Computed values

Within r2SCAN+rVV10 with independent particles and HSE06's gap, at 1310 nm, Y2SiIBr [#156] (gap: HSE06, wavelength: 1310, thickness: 500) is found to have a n(1310 nm) of 4.92 and a birefringence Δn at 1310 nm of 2.876. Within GGA-PBE, Mg2Fe3Ge [R-3m] is found to have a largest atom-resolved magnetic moment of 2.02 μ_B, a magnetisation μ0M of 0.00 T, an abs((N_↑ − N_↓)/(N_↑ + N_↓)) at EF of 0.0 % and an energetic preference for ferromagnetism over the lowest-lying alternative ordering of -6 meV per magnetic atom. MgSO4 [F-43m] was studied in GGA-PBE, where its V/N equals 20 Å3/atom. In experiments on MgSO4 (Pnma), the volume is 11.30 Å³/atom (4 K, diffraction). Ca2BN5 [#166] was studied in GGA-PBE, where its magnetic moment equals 0.0 μB/atom. SrTlI3 [#161] was studied in GGA-PBE, where its V/N equals 49 Å3/atom. Within r2SCAN+rVV10, TlCu2Sb2 [#139] is found to have a density ρ of 8.52 g/cm³, a cohesive energy (E_coh) of 3.19 eV atom⁻¹ and a N(EF) of 0.30 per eV per atom. Bi8Ni5Th6 [#82] was studied in r²SCAN, where its density ρ equals 11.91 g/cm³, its formation energy with respect to competing phases equals -2 meV per atom and its cohesive energy (E_coh) equals 4.80 eV atom⁻¹. Within r²SCAN, NiCa [#63] is found to have a V/N of 22 Å3/atom. NaV4O8 [Pm] was studied in r2SCAN+U, where its calculated energy gap equals 0.3 eV. Within HSE, PbCdPo2 [#166] is found to have a calculated energy gap of 0.0 eV. GaRb2H3 [#164] was studied in HSEsol, where its magnetic moment equals 0.0 μB/atom. LuInF6 [R-3] was studied in r2SCAN+U, where its formation energy with respect to competing phases equals 39 meV per atom. Within r²SCAN, LiCoF4 [I41md] is found to have a magnetic moment of 0.0 μB/atom. BiYLi2I6 [#11] was studied in r²SCAN, where its heat of formation equals -1.2 eV atom⁻¹. Within r²SCAN, CuOHF [#33] is found to have a heat of formation of -1.3 eV atom⁻¹. AgCs3Cl4 [#5] was studied in r2SCAN+rVV10, where its magnetic moment equals 0.0 μB/atom.